[DFT-r2SCAN] BaPdWO6 (P312): highest electromechanical coupling k² in the thickness-shear mode = 2.0 %, maximum effective transverse piezoelectric coefficient e31,f = 0.52 C/m², largest piezoelectric energy harvesting (PEH) figure of merit = 1.8 GPa
[r²SCAN+rVV10] Ba3SeS2 (Immm): lattice vibrational free energy at 50 K = 21 meV atom⁻¹, lattice vibrational free energy at 100 K = 15 meV atom⁻¹, lattice vibrational free energy at 200 K = -10 meV atom⁻¹, lattice vibrational free energy at 298 K = -48 meV atom⁻¹, lattice vibrational free energy at 600 K = -206 meV atom⁻¹, lattice vibrational free energy at 1000 K = -476 meV atom⁻¹
[DFT-r2SCAN] BaCa3(CO3)4 (R32) (remark: has imaginary modes): clamped-ion dielectric permittivity ε(∞) = 2.61, RI = 1.62, birefringence magnitude = 0.161, normal-incidence reflectivity from ε∞ = 0.056, αel = 22.5 Å³ per formula unit, highest polar longitudinal optical phonon frequency = 1577 cm⁻¹
[DFT-r2SCAN] Zr6CuBi2 (P-62m): pressure derivative of the highest mode frequency = 3.2 cm-1/GPa, −∂ln ν/∂ln V for the topmost phonon mode = 1.61, γ_min for phonon modes with ω ≥ 50 cm-1 = 1.1, volumetric elastic modulus = 109 GPa
[r²SCAN+rVV10] HgCd2S3 (Cmc2_1): E_form = -0.59 eV/atom
[r²SCAN+U] Ti9O17 (P-1): nearest-neighbour Ti–O distance = 1.81 Å
[DFT-r2SCAN] Pt5SnP (P4/mmm): percent a-axis strain at 1% volumetric strain = 0.30, axial strain εc (%) at a volume strain of 1% = 0.41
[r²SCAN+U+rVV10] Cs3MnBr5 (I4/mcm): percent a-axis strain at 1% volumetric strain = 0.40, axial strain εc (%) at a volume strain of 1% = 0.20
[DFT-r2SCAN] aragonite CaCO3: frequency of the strongest IR mode = 1481 cm⁻¹, intensity of the strongest IR band = 1155 km/mol, total infrared intensity = 3204 km/mol, highest polar longitudinal optical phonon frequency = 1601 cm⁻¹
[r²SCAN + spin-orbit coupling] layered perovskite Na2La2Ti3O10, electrons in the conduction band: maximum power factor divided by relaxation time at 600 K with a Seebeck coefficient magnitude of at least 100 μV/K = 7.8 ×10¹⁰ W/(m K² s), maximum power factor divided by relaxation time at 900 K with a Seebeck coefficient magnitude of at least 100 μV/K = 12 ×10¹⁰ W/(m K² s)
[r²SCAN+rVV10] Zn2P2Se6 (R-3): phonon cutoff frequency = 484 cm⁻¹, average phonon frequency ⟨ω⟩ = 180 cm⁻¹, Debye characteristic temperature from the first moment of the phonon spectrum = 345 K, widest phononic band gap = 119 cm⁻¹, E_ZPE = 33.4 meV atom⁻¹, isochoric specific heat capacity (298 K) = 0.343 kJ/(kg K)
[r²SCAN+U] SrNiSi2O6 (C2/c), T = 300 K: phononic part of the thermal conductivity = 6.1 W/m·K, κ_lat without phonon-isotope scattering = 6.1 W/m·K, polycrystalline lattice thermal conductivity (100 nm grain size) = 4.3 W/m·K, phononic thermal diffusivity = 2.5 mm²/s, volumetric heat capacity at constant volume = 2.46 MJ/(m³ K), heat-capacity-weighted relative anharmonic linewidth (% of phonon frequency) = 1.5
[DFT-r2SCAN] CsLi2(OH)3 (P2_1/m): highest polar longitudinal optical phonon frequency = 3822 cm⁻¹
[r²SCAN+rVV10] Sb2Te3 (P-3m1) (remark: without LO-TO splitting): top zone-centre optical mode = 174 cm⁻¹ [observed: Sb2Te3 (rhombohedral, R-3m): highest zone-centre phonon = 165 cm⁻¹ (Raman spectroscopy)]
[r²SCAN+rVV10] MgCdZn2Se4 (I-42m) (remark: without LO-TO splitting): top zone-centre optical mode = 311 cm⁻¹
[DFT-r2SCAN] Hf2ZrNi4Bi2Sb2 (I-42m): Hf RMS displacement per axis at 0 K = 0.029 Å, Zr RMS displacement per axis at 0 K = 0.034 Å, Ni RMS displacement per axis at 0 K = 0.040 Å, Bi RMS displacement per axis at 0 K = 0.030 Å, Sb RMS displacement per axis at 0 K = 0.033 Å
[r²SCAN+U] olivine CoPO4: avg. on-site spring constant k of Co = 248 N/m, avg. on-site spring constant k of P = 922 N/m, avg. on-site spring constant k of O = 337 N/m
[DFT-r2SCAN] Li2TaO3 (C2/m): avg. on-site spring constant k of Li = 49 N/m, avg. on-site spring constant k of Ta = 518 N/m, avg. on-site spring constant k of O = 205 N/m
[DFT-r2SCAN] MgTiN2 (Pnma), T = 600 K: 50% thermal conductivity accumulation frequency at 100 nm grain size = 141 cm⁻¹, 90% thermal conductivity accumulation frequency at 100 nm grain size = 354 cm⁻¹
[DFT-r2SCAN] Ca2PtO4 (Pbam), T = 600 K: lattice thermal conductivity along the a axis within a single 100 nm grain = 3.4 W/m·K, lattice contribution to the thermal conductivity along b within one grain of size 100 nm = 3.1 W/m·K, c-axis lattice thermal conductivity of a single 100 nm grain = 10 W/m·K
[r²SCAN + spin-orbit coupling] PtGeSe (Pca2_1), electrons in the conduction band (remark: The undoped crystal's own electrons and holes change the coefficient by 10 μV/K or more up to 10¹⁸ per cm³ at 600 K and up to 10¹⁹ at 900 K, and the second set's often at heavier doping and lower temperature too. Those values hang on the gap, and on giving electrons and holes the same relaxation time. r2SCAN usually makes a gap too narrow. HSE06 gives these bands a gap of 0.86 eV): thermoelectric power at 300 K and a carrier density of 1e+18 cm⁻³ = -363 uV/K, thermoelectric power at 300 K and a carrier density of 1e+19 cm⁻³ = -189 uV/K, thermoelectric power at 300 K and a carrier density of 1e+20 cm⁻³ = -70 uV/K, thermoelectric power at 300 K and a carrier density of 1e+21 cm⁻³ = -34 uV/K
[r²SCAN+U] SrCaCoF7 (Pnma): Sr RMS displacement per axis at 0 K = 0.043 Å, Ca RMS displacement per axis at 0 K = 0.048 Å, Co RMS displacement per axis at 0 K = 0.040 Å, F RMS displacement per axis at 0 K = 0.069 Å
[r²SCAN + spin-orbit coupling] CaBi2F12 (P-1), electrons in the conduction band: thermoelectric power at 300 K and a carrier density of 1e+18 cm⁻³ = -513 uV/K, thermoelectric power at 300 K and a carrier density of 1e+19 cm⁻³ = -317 uV/K, thermoelectric power at 300 K and a carrier density of 1e+20 cm⁻³ = -139 uV/K, thermoelectric power at 300 K and a carrier density of 1e+21 cm⁻³ = -29 uV/K
[DFT-r2SCAN] Ca(OH)2 (C2/c) (remark: without LO-TO splitting): top zone-centre optical mode = 3801 cm⁻¹ [observed: Ca(OH)2 (portlandite, P-3m1): highest zone-centre phonon = 3640 cm⁻¹ (powder, FTIR transmittance in KBr pellet)]